r²SCAN gives beta-Gd$_2$B$_4$O$_9$ a theoretical band gap of 4.43 eV.
r²SCAN gives MgLaSrSbO$_6$ (P2$_1$) a theoretical band gap of 4.44 eV.
HSE gives HfTiO4 (C2) a theoretical band gap of 3.80 eV. Experiment gives HfTiO4 (orthorhombic, Pbcn) an optical gap of 3.42 eV (nanostructure, nanocrystalline sputtered film, allowed indirect transition, optical transmission).
HSE gives MoBS$_3$ (P$\bar{3}$m1) a theoretical band gap of 1.65 eV.
HSE gives HfSb2O7 (C2/c) a theoretical band gap of 3.38 eV.
HSE predicts that the tantalum tungsten oxide Ta$_2$WO$_8$ (Pma2) has a theoretical band gap of 3.51 eV.
HSE gives GaAl3As4 (P63mc) a theoretical band gap of 1.83 eV. Measurements on Ga0.25Al0.75As (alloy, F-43m) find a band gap of 2.0 eV (300 K, indirect, Schottky barrier photoresponse).
r2SCAN+rVV10 gives LiAl7As6S2 (Pmc21) a theoretical band gap of 2.12 eV.
HSE predicts that α-zinc silicate has a theoretical band gap of 4.87 eV. In experiments on Zn2SiO4 (R-3), the band gap is 5.4 eV (willemite).
HSE gives CaSnO3 (R-3) a theoretical band gap of 4.79 eV. As measured, CaSnO3 (R-3) has a band gap of 4.4 eV (powder, optical absorption).
r2SCAN+rVV10 predicts that cadmium sulfide (C2/m) has a theoretical band gap of 1.68 eV. In the lab, CdS (P63mc) shows a band gap of 2.58 eV (at 1.3 K).
HSE gives AgMgAlS3 (C2221) a theoretical band gap of 2.83 eV.
HSEsol predicts that spinel ZnGa2O4 (Fd-3m) has a theoretical band gap of 4.50 eV.
HSE gives Al15Ti8NbO40 (Pm) (no spin) a theoretical band gap of 1.38 eV.
GGA-PBEsol predicts that Nb$_{40}$Rb$_2$Sb$_{11}$Te$_4$I$_2$ (Imm2) has a theoretical band gap of 0.00 eV.
r²SCAN predicts that the thallium osmium oxide Tl$_2$OsO$_5$ (P2$_1$/c) has a theoretical band gap of 0.94 eV.
HSE gives Rb$_5$NaAl$_3$O$_{12}$B$_3$ (P1) a theoretical band gap of 4.85 eV.
HSE predicts that CaY3ZnInSe8 (Pmn21) has a theoretical band gap of 2.73 eV.
r²SCAN gives the zirconium vanadium nitride ZrVN (P4/nmm) a theoretical band gap of 0.00 eV.
HSE predicts that In$_3$Zn$_2$HgLi$_3$S$_9$ (Cm) has a theoretical band gap of 2.65 eV.
HSE predicts that ordered Ge$_{0.75}$Si$_{0.25}$O$_2$ (P3$_1$21) has a theoretical band gap of 5.85 eV.
HSE gives Gd3ZrO5N (Cmc21) a theoretical band gap of 3.03 eV.
HSE predicts that ordered Mg$_{0.8}$Zn$_{0.2}$O (C2/c) has a theoretical band gap of 5.16 eV.
r2SCANh gives Ir1 K7 O24 Sm1 Ta7 (No. 1) (remark: 4f levels left out) a theoretical band gap of 1.99 eV.
HSE predicts that CaSiAs$_2$ (I$\bar{4}$2d) has a theoretical band gap of 1.55 eV.
r²SCAN predicts that the hafnium niobium antimonide HfNbSb (I4/mmm) has a theoretical band gap of 0.00 eV.
r2SCAN+rVV10 predicts that PtZn3 (I4/mmm) has a theoretical band gap of 0.00 eV.
HSE predicts that the actinium copper indium oxide AcCu$_8$In$_7$O$_{16}$ (Cmcm) has a theoretical band gap of 1.83 eV.
HSE predicts that indium selenide chloride (P2$_1$/c) has a theoretical band gap of 2.90 eV.
HSE06+D3 predicts that B$_3$AsP$_2$ (Cc) has a theoretical band gap of 1.85 eV.
r2SCAN+rVV10 gives Sn (Cmmm) a theoretical band gap of 0.00 eV. Experiment gives Sn (α, Fd-3m) a band gap of 0.0 eV (300 K).
HSE gives antimony pentoxide (Pnma) a theoretical band gap of 2.34 eV. When Sb2O5 (phase not stated) is measured, the band gap is 3.0 eV (anodic passive film on the metal).